## Re2P [Pnma]
revPBE+D3 results
volume: 13.3 Å³ per atom
expt.: volume 13.62 Å³/atom (diffraction)

## β-PdH
HSE06+D3 results
volume: 8.2 Å³ per atom
expt.: volume 8.12 Å³/atom (diffraction)

## tetragonal BaMn2Sb2 [I4/mmm]
r2SCAN results
volume: 28.2 Å³ per atom

## tetragonal U3Si
optB86b-vdW results
volume: 19.0 Å³ per atom
expt.: volume 19.77 Å³/atom (diffraction)

## orthorhombic Ba2HgS5 [Pnma]
HSE06+D3 results
volume: 26.4 Å³ per atom
expt.: volume 27.67 Å³/atom (293 K, diffraction)

## fluorapatite (Ca5(PO4)3F)
PBE results
volume: 12.9 Å³ per atom
expt.: volume 12.50 Å³/atom (diffraction)

## cubic CsPbCl3
BLYP results
volume: 39.9 Å³ per atom
expt.: volume 35.22 Å³/atom (diffraction)

## orthorhombic Cs2AgVS4 [Fddd]
LDA results
volume: 28.0 Å³ per atom
expt.: volume 30.87 Å³/atom (diffraction)

## AlO(OH) [Pmn21]
r2SCAN+D3 results
volume: 7.0 Å³ per atom
expt.: volume 7.05 Å³/atom (diffraction)

## D022 TaPd3
PET-OMATPES (a learned potential that was trained on r2SCAN), at its own relaxed structure and not DFT's results
volume: 15.2 Å³ per atom
expt.: volume 15.01 Å³/atom (diffraction)

## Bi2I4O13 [P212121]
revPBE results
volume: 18.6 Å³ per atom
expt.: volume 15.62 Å³/atom (163 K, diffraction)

## IrAs3 [Im-3]
r2SCAN, at 300 K with vibrations results
volume: 19.4 Å³ per atom
expt.: volume 18.97 Å³/atom (diffraction)